First-principles data

When LiBa2Cd2As3 (P63/mmc) is calculated with r²SCAN, the r2SCAN starting-point direct band gap is 0.71 eV.
When CaHgO2 (R-3m, no. 166) (temperature: 300, bands: hse06, carriers: holes, doping: 19) is calculated with AMSET (r2SCAN's bands fitted to HSE06's, with spin-orbit coupling), the Seebeck coefficient calculated with AMSET at 300 K and a hole concentration of 10¹⁹ cm⁻³ is 323 μV/K.
When Ca2N (P-3m1, no. 164) is calculated with r²SCAN, the V/N is 24.1 A^3/atom. When Ca2N (R-3m) is measured, the volume is 24.02 Å³/atom (298 K, diffraction).
When Cs2PbGeCl6 (R3, no. 146) is calculated with r²SCAN, the density is 3.76 g/cm³, the energy relative to competing phases is 24 meV per atom and the E_coh is 3.22 eV atom⁻¹.
We ran r²SCAN on TaH (Cccm, no. 66) and found that its density is 14.81 g/cm³, its E_coh is 5.36 eV atom⁻¹ and its density of states at the Fermi energy is 0.21 per eV per atom. Measurements on TaH (phase not stated) find a density of 15.1 g/cm³ (298 K).
When TaMoSb (P4/nmm, no. 129) is calculated with r²SCAN, the net magnetization is 0.00 μ_B/atom.
We ran r²SCAN on SrCaN (R3m, no. 160) and found that its e-ph-limited resistivity at 300 K, minimised over current direction is 6.68 uOhm cm, its ratio of the resistivity along the least conductive direction to that along the most conductive is 18.23, its Ziman resistivity ρ_e-ph at T = 77 K (r²SCAN) is 1.11 uOhm cm, its temperature coefficient of resistivity (TCR) due to electron-phonon scattering at 300 K, calculated with r2SCAN is 0.40 % per K, its τ_Drude (300 K, r2SCAN) is 68.1 fs and its unscreened plasma frequency ω_p from the r²SCAN functional is 2.72 eV.
We ran r2SCAN+rVV10 on SnNb2Se4 (R-3m, no. 166) (remark: the magnetic order is undecided) and found that its absolute DOS spin polarization at E_F is 30 %.